First-principles data

At the DFT-PBEsol level, rhombohedral ordered In$_{0.5}$Al$_{0.5}$Sb (No. 160) shows a volume of 32 Å³ per atom.
At the rev-vdW-DF2 level, trigonal GeSiCSn (No. 156) shows a density of states within about 0.2 eV of the Fermi level of 0.179 states/eV per atom.
At the HSE06@PBE level, orthorhombic ordered In$_{0.5}$Ga$_{0.5}$N (No. 46) shows a computed band gap of 1.1 eV. In experiments on In0.5Ga0.5N (alloy, wurtzite, P63mc), the band gap is 1.75 eV (film, 295 K, optical absorption).
According to DFT-PBE, orthorhombic ordered Hf$_{0.75}$Zr$_{0.25}$N (No. 44) (+2% uniaxial strain along [010], other dimensions held) has a density of states within about 0.2 eV of the Fermi level of 0.273 states/eV per atom, an energy relative to the unstrained cell of 7.567 meV/atom and a uniaxial stress, positive in tension of 10.20 GPa.
According to GFN1-xTB (tight binding), trigonal MoSi$_4$C$_5$ (No. 156) (+0.8% uniaxial strain along [11-20]) has a density of states within about 0.2 eV of the Fermi level of 0.304 states/eV per atom, an energy relative to the unstrained cell of 0.557 meV/atom and a uniaxial stress, positive in tension of 2.117 GPa.
According to PBE+U, rhombohedral Mn$_3$V$_3$O$_8$ (No. 166) has a net moment of 1.4 μB per atom.
According to PBE+D3(BJ), hexagonal In$_2$SbI (No. 186) has a mean electron mass of 0.38 electron masses.
According to r²SCAN+D3(BJ), tetragonal ZrSrO$_2$S (No. 123) has an energy of formation of -3.0 eV per atom.
According to DFT-PBE, rhombohedral ordered ScIn$_{0.5}$Al$_{0.5}$O$_3$ (No. 146) (-1% biaxial strain in the (0001) plane) has a volume of 11 Å³ per atom.
According to HSE06@PBE, CdZnGa4O8 (F-43m) (at 10 GPa) has a computed smallest direct gap of 3.945 eV.
According to PBE+D3(BJ), tetragonal MgNaAs (No. 129) (+2.4% biaxial strain in the (001) plane, other dimensions held) has a computed band gap of 1.0 eV.
According to DFT-r2SCAN, rhombohedral V$_4$Ca$_3$NaO$_{12}$ (No. 148) has a largest spin moment on one atom of 0.930 μB.